Computed values

Task: estimate the EAM (force field) result for B2 FeCo in No. 221 (+1.6% uniaxial strain along [001]).
Answer: mean atomic volume 11.4 Å^3/atom
In the lab, unstrained FeCo (Pm-3m) shows a volume of 11.66 Å³/atom (diffraction).

Q: What does mBEEF give for TiO in Fm-3m?
A: The mean atomic volume is 9.8 Å^3/atom.
As measured, it has a volume of 9.11 Å³/atom (diffraction).

Q: What does PET-OMAD-S (machine-learned potential) give for PdSrBr6 in No. 148 (+2% uniaxial strain along [1-100])?
A: The mean atomic volume is 29.5 Å^3/atom.

Q: What does GGA-PBEsol give for IrMo3 in No. 156?
A: The mean atomic volume is 15.1 Å^3/atom.

Q: What does MACE-MPA-0 (machine-learned potential) give for AlOsKH6 in No. 149?
A: The mean atomic volume is 11.7 Å^3/atom.

Task: estimate the PET-OMAD-S (machine-learned potential) result for Hg3ZnSTeSe2 in Amm2.
Answer: mean atomic volume 27.6 Å^3/atom

Q: What does GGA-PBEsol give for hexagonal strontium nickelate in No. 194 (+0.8% biaxial strain in the (11-20) plane)?
A: The mean atomic volume is 11.8 Å^3/atom.

Task: estimate the GGA-PBEsol result for BiNb2S6 in No. 12.
Answer: mean atomic volume 22.7 Å^3/atom

Q: What does r²SCAN give for CrRuTlO6 in No. 163?
A: The mean atomic volume is 11.7 Å^3/atom.

Task: estimate the SevenNet-l3i5 (machine-learned potential) result for BiRhSe in No. 198 (at 6 GPa).
Answer: mean atomic volume 20.6 Å^3/atom

Task: estimate the PET-MAD-S 1.6 (machine-learned potential) result for AlGa4PAs4 in R3m.
Answer: mean atomic volume 22.3 Å^3/atom

Q: What does r²SCAN give for Sn3CuAgAu7 in No. 44 (-2.4% uniaxial strain along [010])?
A: The mean atomic volume is 18.4 Å^3/atom.

Task: estimate the r²SCAN result for TiCoGe in Pnma.
Answer: mean atomic volume 13.6 Å^3/atom

Q: What does WC give for anti-Ruddlesden–Popper Bi2Ca4O (+0.5% uniaxial strain along [100])?
A: The mean atomic volume is 26.0 Å^3/atom.

Q: What does r²SCAN give for SrB2PbSe6 in No. 148?
A: The mean atomic volume is 28.1 Å^3/atom.

Task: estimate the r²SCAN result for Ni10Pd4CoFe in No. 12 (-0.5% uniaxial strain along [010]).
Answer: mean atomic volume 12.0 Å^3/atom